| formula | symmetry | method | average volume per atom [Å³ per atom] | lab value |
|---|---|---|---|---|
| Y2AgIn2 | Cm | DFT (r2SCAN) | 25.6 | - |
| YHf3N3 | P21/m | DFT (r2SCAN) | 14.0 | - |
| Sn8Mn16Nb7Ta | I4mm, tetragonal | DFT (r2SCAN) | 16.8 | - |
| MoYSe3 | C2/m, monoclinic | DFT (r2SCAN) | 22.0 | - |
| MoInAuS4 | P-3, trigonal | r²SCAN+rVV10 | 24.6 | - |
| Nb6KTe8 | P-3, trigonal | r²SCAN+rVV10 | 24.8 | - |
| Gd | Fm-3m | DFT (r2SCAN) | 34.8 | Gd (P63/mmc): volume 33.10 Å³/atom (diffraction) |
| Ba2PtHfO6 | Fm-3m | DFT (r2SCAN) | 13.7 | - |
| La2YRhO6 | P4/mcc | DFT (r2SCAN) | 13.7 | - |
| PtBi2O6 | Pca21, orthorhombic | r²SCAN+rVV10 | 12.4 | - |
| Mn2B (dimanganese boride) | P6222, hexagonal | DFT (r2SCAN) | 9.2 | Mn2B (I4/mcm): volume 9.29 Å³/atom (diffraction) |
| Y2BiO5 | P-1 | r²SCAN+rVV10 | 14.5 | - |
| CuAgCaCl4 | P42/mnm, tetragonal | DFT (r2SCAN) | 23.9 | - |
| B-site ordered inverse spinel nickel ferrite | P4122, tetragonal | r²SCANh | 10.2 | - |
| CaVO3F | P21/m | DFT (r2SCAN) | 12.0 | - |
| Nb2Se5 | Pm, monoclinic | r²SCAN+rVV10 | 22.4 | - |